Computed values

| crystal | symmetry | case | functional | remark | result | measured |
|---|---|---|---|---|---|---|
| Au<sub>3</sub>Zn | Pm-3m | - | PET-OMAD-S (machine-learned potential) | - | longitudinal speed of sound in a polycrystal 3.285 km/s; transverse speed of sound in a polycrystal 1.178 km/s; elastic Debye temperature 157.7 K | - |
| RhSb | P2<sub>1</sub>3 | - | PBEsol+DMFT | - | largest lasting moment of a d shell in the paramagnet 0.000 μB; largest instantaneous moment of a d shell 1.140 μB; mass enhancement of the quasiparticles 1.080 | - |
| GaInCu<sub>2</sub>Se<sub>2</sub>S<sub>2</sub> | Fmm2 | - | HSE06 | - | theoretical band gap 1.11 eV | GaInCu2Se2S2 (alloy, I-42d): band gap = 1.56 eV (nanostructure, 295 K, optical absorption) |
| Ti<sub>2</sub>ZnMg<sub>3</sub>O<sub>8</sub> | R-3m | - | rigid-ion Morse (force field) | without LO-TO splitting | highest zone-center phonon 828 cm⁻¹ | - |
| Cu<sub>5</sub>Rh | P4/mmm | - | HSE06 | - | volume 12.3 Å³ per atom | - |
| Zn<sub>5</sub>S<sub>2</sub>SeTe<sub>2</sub> | R3m | uniaxially strained by +1% along [1-100] | MACE-MPA-0+D3(BJ) (machine-learned potential) | - | lowest optical phonon at the zone centre (negative if imaginary) 26.61 cm⁻¹ | - |
| InMo<sub>3</sub> | Cmmm | lattice parameters set to Nb<sub>3</sub>In values | LAK | - | theoretical band gap 0.00 eV | - |
| Ti<sub>2</sub>Mg<sub>2</sub>SrO<sub>7</sub> | Imm2 | - | r2SCAN+rVV10 | - | theoretical smallest direct gap 3.324 eV | - |
| S | Cmcm | - | HSE06+D3(BJ) | - | theoretical band gap 1.68 eV | S (Fddd): band gap = 2.6 eV (300 K) |
| Sn<sub>7</sub>Sb | I-42m | - | PET-OMAD-S (machine-learned potential) | without LO-TO splitting | highest zone-center phonon 139 cm⁻¹ | - |
| HfCrAs<sub>2</sub> | P-3m1 | (0001)-plane biaxial strain: -2% | N12 | - | magnetic moment 0.00 μB per atom | - |
| K<sub>3</sub>RbSeSO<sub>6</sub> | P3m1 | - | r2SCAN+D3(BJ) | doubtful | hole mass (harmonic mean over directions) 6.411 m_e | - |
| InIrZrMg | F-43m | (001)-plane biaxial strain: -1.5% | r2SCAN | - | volume 17.8 Å³ per atom | - |
| ZnSrCaN<sub>2</sub> | I4mm | - | r2SCAN | - | mean lattice thermal conductivity at 300 K 4.850 W/(m K); lattice thermal conductivity across the c axis at 300 K 4.754 W/(m K); lattice thermal conductivity along the c axis at 300 K 5.042 W/(m K); mean lattice thermal conductivity at 300 K with a single isotope of each element 4.938 W/(m K) | - |
| ZnMgO<sub>2</sub> | P-4m2 | (001)-plane biaxial strain: -4.5% | r2SCAN0 | - | theoretical smallest direct gap 4.468 eV | ZnMgO2 (alloy, P63mc): band gap = 4.5 eV (film) |
| rocksalt CdS | Fm-3m | (001)-plane biaxial strain: +2%, cell clamped out of plane | SCAN0 | - | theoretical band gap 2.03 eV | unstrained CdS (phase not stated): band gap = 2.3 eV (Pt-loaded photocatalyst) |
| AuAgCl<sub>4</sub> | C2/c | (001)-plane biaxial strain: +1% | PET-OMAD-S+D3(BJ) (machine-learned potential) | without LO-TO splitting | highest zone-center phonon 350 cm⁻¹ | - |
| K2PdF3Cl | Amm2 | - | r2SCAN+D3(BJ)-ATM | doubtful | hole mass (harmonic mean over directions) 1.672 m_e | - |
| W<sub>3</sub>Si<sub>2</sub> | P4/mbm | - | PBEsol | - | formation energy -0.05 eV per atom | - |
| VFe4AlPb2 | R-3m | - | r2SCAN | - | formation energy 0.59 eV per atom | - |
| TiZrN<sub>2</sub> | R-3m | - | LDA | - | formation energy -2.14 eV per atom | - |
| Hg<sub>3</sub>CdS<sub>3</sub>Se | R3m | - | Stillinger-Weber (force field) | - | lowest optical phonon at the zone centre (negative if imaginary) 38.04 cm⁻¹ | - |
| Li3NbO4 | I4/mmm | - | HISS+SOC | - | theoretical band gap 3.33 eV | - |
| BaCaS2 | R-3m | - | r2SCAN | - | volume 27.9 Å³ per atom | - |